We ran r2SCAN+D3(BJ) on Pt3Se4Te2 in Cm (at 6 GPa) and found that its volume is 20.1 Å³ per atom.
When Ag2InSbSe4 in Ama2 is calculated with hybrid DFT (HSE06), the volume is 29.3 Å³ per atom.
We ran DFT (r2SCAN) on Zr2Ti5C3N4 in R3m (+1.2% biaxial strain in the (0001) plane) and found that its volume is 10.8 Å³ per atom.
When GaAl3BAs5 in R3m (R3m order with 21% unlike pairs) is calculated with DFT (PBEsol), the volume is 21.1 Å³ per atom.
When Na2H4InO4Cl in P4/nmm is calculated with SevenNet-l3i5+D3(BJ) (machine-learned potential), the volume is 13.1 Å³ per atom.
When Hg7STe6 in I-4m2 is calculated with PET-OMat-S (machine-learned potential), the volume is 35.4 Å³ per atom.
We ran DFT (PBEsol) on Mg7S2Se2Te3 in R3m (-2.25% biaxial strain in the (11-20) plane) and found that its volume is 27.3 Å³ per atom.
We ran DFT (r2SCAN) on NbCu2CoAl2 in Pmma (+1% uniaxial strain along [010]) and found that its volume is 13.1 Å³ per atom.
We ran DFT (PBEsol) on SrMnPtAs2 in F222 and found that its volume is 19.8 Å³ per atom.
We ran SevenNet-0 (machine-learned potential) on Co6Fe3Al2In in Immm and found that its volume is 12.2 Å³ per atom.
When Al2NP in Pmn21 is calculated with SOGGA11, the volume is 14.5 Å³ per atom.
When V6ON5 in I4/mmm is calculated with rMS-RPBEl, the volume is 10.2 Å³ per atom.
We ran PET-OMat-S (machine-learned potential) on CaAgAs in P-6m2 and found that its volume is 23.0 Å³ per atom. Experimentally, CaAgAs (P-62m) has a volume of 21.32 Å³/atom (diffraction).
We ran DFT (PBEsol) on Sc2Fe2Al in Immm and found that its volume is 15.6 Å³ per atom.
We ran DFT (PBEsol) on Y2CoNi3Si4 in P-4m2 (+1.5% biaxial strain in the (100) plane) and found that its volume is 14.6 Å³ per atom.
We ran DFT (r2SCAN) on Sc4ZnAuAg6 in I4mm and found that its volume is 18.3 Å³ per atom.
We ran MACE-MPA-0 (machine-learned potential) on Mn3CoGa4 in P4/mmm and found that its volume is 13.4 Å³ per atom.
We ran SevenNet-l3i5 (machine-learned potential) on LuBiO2 in R-3m (-0.75% uniaxial strain along [0001]) and found that its volume is 17.4 Å³ per atom.
When TaPdAg in I4mm is calculated with WC, the volume is 16.2 Å³ per atom.
We ran BLYP on AgCd2GaSe4 in Cm (-1% biaxial strain in the (010) plane) and found that its volume is 29.7 Å³ per atom.
We ran MACE-MPA-0 (machine-learned potential) on MnPt4Cd3 in Pmmm and found that its volume is 16.9 Å³ per atom.
When Pt7Pd in Fm-3m (at 12 GPa) is calculated with DFT (PBEsol), the volume is 14.3 Å³ per atom.
We ran DFT (r2SCAN) on GeIn2S4 in I-4m2 and found that its volume is 21.6 Å³ per atom.
When MgZn4Se4Te in Imm2 (-2.4% biaxial strain in the (001) plane) is calculated with DFT (r2SCAN), the volume is 24.0 Å³ per atom.